## delafossite CoO2Pt
DFT-r2SCAN results
remark: doubtful
electronic density of states near the Fermi level (within about 0.4 eV): 0.198 states/eV per atom

## ordered InP0.75Sb0.25 [P1, triclinic], substitutional selenium on the antimony site (site 1 of 2), 1 out of 4
PBEsol+D3(BJ) results
remark: doubtful: it includes the strain energy of another functional's geometry
substitution energy: -0.54 eV

## F6Pb2Sr [Immm, orthorhombic], (110) slab, 10.1-Å-thick slab
mBEEF results
electron affinity (EA): 2.15 eV

## PdRh2Sn [I4/mmm, tetragonal], neutral rhodium-site vacancy, simulation box of 32 atoms
SCAN results
electronic density of states near the Fermi level (within about 0.4 eV): 1.004 states/eV per atom

## ClLaSe [Pnma, orthorhombic], (100) slab, 15.0-Å-thick slab
r²SCAN+SOC results
electron affinity (EA): 4.41 eV

## ordered Cd0.5Zn0.5S0.125Se0.875 [Pm, monoclinic], substitutional thallium on the cadmium site (site 4 of 4), 1 out of 8
DFT-HSE06 results
remark: doubtful
computed widest band gap in the vicinity of the Fermi level: 0.926 eV
net μ_spin per cell: 0.000 Bohr magnetons
maximum local spin moment: 0.000 Bohr magnetons

## CaPS3, neutral calcium-site vacancy in a sheet, simulation box of 40 atoms
r²SCAN+D3(BJ)-ATM results
remark: doubtful
electron affinity (EA): 6.93 eV

## Ba3Nb2O9Y [P-3m1, trigonal], neutral niobium-site vacancy, simulation box of 30 atoms
DFT-PBEsol results
electronic density of states near the Fermi level (within about 0.4 eV): 0.720 states/eV per atom

## Y2Ni2Se [R-3m], (10-11) surface, 13.4 Å film
DFT (LDA) results
electronic density of states near the Fermi level (within about 0.2 eV): 0.819 states/eV per atom
maximum local spin moment: 0.006 Bohr magnetons

## Pd7Cu [Fm-3m], neutral Pd vacancy (next to 2 Cu and 10 Pd), 32-atom cell
DFT-PBEsol results
remark: doubtful
electronic density of states near the Fermi level (within about 0.4 eV): 1.397 states/eV per atom

## ordered Hf0.75Zr1.25Au2In [Amm2, orthorhombic]
optB86b-vdW results
electronic density of states near the Fermi level (within about 0.4 eV): 0.588 states/eV per atom

## scheelite-type HoO4V, (001) slab, 5.5-Å-thick slab
DFT-r2SCAN results
computed Eg: 2.64 eV
lab value: bulk HoO4V (I41/amd): band gap = 3.79 eV (optical absorption)

## IrMg4PtSi2 [P-6m2, hexagonal]
PET-OMat-S (machine-learned potential) results
volume per atom: 17.1 Å³/atom

## MnRuBi2P2 [Pm]
MACE-MPA-0 (machine-learned potential) results
volume per atom: 20.0 Å³/atom

## CoCu5Ti6 [C2/m, monoclinic], (001) slab, 18.9-Å-thick slab
DFT (LDA) results
net magnetic moment μ: 0.05 μB per atom

## Rb2S4ScY [P-3m1, trigonal], (11-20) slab, 7.8-Å-thick slab
r²SCAN+D3(BJ)-ATM results
surface formation energy: 0.67 J/m²